At the HISS level, the (010) surface plane of CoO5SrTe in C2/c, #15 (9.4 Å thick) shows a calculated Eg of 3.67 eV. At the HSE06+D3 level, a 2D sheet of Sb2Te3 in P-3m1, #164 (2L) shows an IP of 5.00 eV. According to PBEsol, Ga substituting for C in K2PtC6N6 in P-31m (1 in 18) has a total magnetization of the cell of 1 Bohr magnetons and a highest spin moment of any atom of 0.641 Bohr magnetons. At the r2SCAN+rVV10 level, Ge substituting for P (site 4 of 5) in In5GaP5As in P3m1 (1 in 20) (remark: doubtful: the moment doesn't fit the electron count, so bands are partly filled on this k-mesh) shows a total magnetization of the cell of 0.556 Bohr magnetons and a highest spin moment of any atom of 0.116 Bohr magnetons. At the rev-vdW-DF2 level, Se8Sn3Zr in P2/m, #10 shows an atomic volume of 26.2 Å3/atom. According to vdW-DF-C09, the (100) surface plane of Si2TaZr2 in P4/mbm, #127 (6.8 Å thick) has an electron work function of 3.42 eV. According to MACE-MPA-0 (machine-learned potential), the (10-10) surface plane of LiTe2Ti in P-3m1, #164 (10.1 Å thick) has a γ_surf of 0.31 J/m². According to MGGAC, a (100)-oriented film of AgHfNb (approximately 8 Å thick, with Au on the outermost Ag sites) has an electron work function of 3.80 eV. At the HSE06 level, a neutral missing Ni atom in Al5Ni in I4/mcm, #140 (48-atom host supercell) shows an electronic density of states near the Fermi level (within about 0.4 eV) of 0.254 states/eV per atom. At the r2SCAN+D3(BJ) level, Te on the Cu site in orthorhombic CuGeO3 (on 1 of 8 sublattice sites) (remark: not the ground state) shows a cell parameter a of 8.393 Å, a length of lattice vector b of 2.982 Å, a unit-cell edge length c of 4.936 Å, an average distance from the impurity site to the 4 nearest atoms of 2.126 Å and a relative change in volume per atom of 5.180 %. According to BLYP, AuMg4Sc5 in P4/mmm, #123 has an electronic density of states near the Fermi level (within about 0.4 eV) of 1.080 states/eV per atom. At the PBEsol level, Ge3PbSSeTe2 in Cm, #8 shows a calculated Eg of 0.36 eV. At the HISS level, Sr on the Ca site (6-fold site) in Ca2LaO6Ru in Pc, #7 (on 1 of 8 sublattice sites) (remark: not the ground state) shows a calculated largest energy gap near the Fermi level of 3.414 eV, a calculated energy separation between the highest filled and lowest empty states of 3.414 eV, a total magnetization of the cell of 12 Bohr magnetons and a highest spin moment of any atom of 1.966 Bohr magnetons. According to MS-B86bl, the (001) surface plane of MgTiZn in P4/nmm, #129 (10.3 Å thick) has an electronic density of states near the Fermi level (within about 0.2 eV) of 0.475 states/eV per atom. According to HSE06, Br on the S site (site 2 of 6) in BiKP2S6 in P21, #4 (on 1 of 24 sublattice sites) has a calculated largest energy gap near the Fermi level of 1.341 eV, a calculated energy separation between the highest filled and lowest empty states of 1.341 eV, a total magnetization of the cell of 1 Bohr magnetons and a highest spin moment of any atom of 0.209 Bohr magnetons. Experimentally, BiKP2S6 (P21) has an optical gap of 2.3 eV (give or take 0.1, at room temperature, by diffuse reflectance, on a powder). At the r2SCAN level, the (110) surface plane of Ag3Ga2Sc2 in Cmmm, #65 (12.0 Å thick) (remark: doubtful: the differences between the cells may be largely numerical noise or rounding) shows an electron work function of 3.87 eV.